Calculations on TiZr2TaSe8 in C2/m with PBE+D3(BJ) yield a length of lattice vector a of 24.85 Å, a cell parameter along the b axis of 3.597 Å, a c-axis length of 6.232 Å, a density of 6.424 g/cm³, an average nearest-neighbor distance of 2.626 Å and a cell angle beta (conventional cell) of 104.5 deg.

Calculations on KPbCO3F in #187 with GW (G0W0@PBE) yield a calculated min. direct gap of 5.516 eV.

With PBEsol, we obtain for ReAg2Cl6 (rhenium silver chloride) in #148 (remark: not the ground state) a hole effective mass m_h* harmonically averaged over directions of 1.561 m_e and a largest on-site spin moment of 2.397 Bohr magnetons.

Calculations on ordered Al0.5Ga1.5O3 in #8 with HSE06@PBE yield a calculated band-gap energy of 4.15 eV. When Al0.5Ga1.5O3 (alloy, monoclinic beta, C2/m) is measured, the band gap is 5.15 eV (film, XPS energy loss onset).

With PBEsol, we obtain for MgZnGe2O6 in #146 a cell volume per atom of 9.9 Å³ per atom.

Calculations on YInN2 (yttrium indium nitride) in #166 with PBEsol yield a calculated min. direct gap of 1.913 eV.

Calculations on AuCuIn2Sn6 intermetallic in #5 with PBEsol yield a ΔH_f of -0.07 eV/atom.

With r²SCAN, we obtain for TaAl intermetallic in #123 an average Fermi velocity of 5.771 10⁵ m/s, a Drude ħω_p (rms average over x, y and z) of 5.514 eV, a Drude ħω_p (ab-plane component) of 4.842 eV, a free-carrier plasma energy in the c direction of 6.657 eV, an orientationally averaged ρλ figure of merit of 12.86 10⁻¹⁶ Ω m² and a (ρλ)_ab of 15.96 10⁻¹⁶ Ω m².

Calculations on K4NiCr2O6 (potassium nickel chromium oxide) in #12 with PBE+U yield a ΔH_f of -1.64 eV/atom.

With rev-vdW-DF2, we obtain for CrVSe2Te2 in #187 (+3% (0001) biaxial strain) a mean density of states in a window of roughly ±0.2 eV centred on E_F of 0.663 states/eV per atom, a spin polarization around the Fermi energy of 40.63 %, a largest on-site spin moment of 2.331 Bohr magnetons, an energy relative to the unstrained structure of 21.15 meV atom⁻¹ and an average in-plane stress (tensile positive) of -0.962 GPa.

Calculations on tetragonal strontium titanium oxide in #140 (-1.2% (001) biaxial strain) with PET-OMat-S (machine-learned potential) yield a cell volume per atom of 12.0 Å³ per atom. Measurements on unstrained SrTiO3 (I4/mcm) find a volume of 11.84 Å³/atom (diffraction).

With PBE, we obtain for CoPtB2 (cobalt platinum boride) in #38 a cell volume per atom of 9.4 Å³ per atom.

Calculations on Li2MnFeO4 (lithium manganese iron oxide) in #119 (+2% strain applied along the [110] axis) with PET-OMat-S (machine-learned potential) yield an energy relative to the unstrained structure of 2.497 meV atom⁻¹ and a uniaxial stress (tension positive) of 4.192 GPa.

Calculations on corundum-type rhodium sesquioxide (+0.5% (10-10) biaxial strain) with PBEsol yield a calculated band-gap energy of 0.55 eV. Experiment gives unstrained Rh2O3 (corundum, R-3c) an optical gap of 1.22 eV (298 K, indirect, reflectance).

With r2SCAN+D3(BJ), we obtain for BiSbTe3 in #160 a cell volume per atom of 33.8 Å³ per atom.

With r²SCAN, we obtain for a nanosheet of GeScSbTe4 (remark: doubtful) a VBM depth below vacuum of 3.52 eV.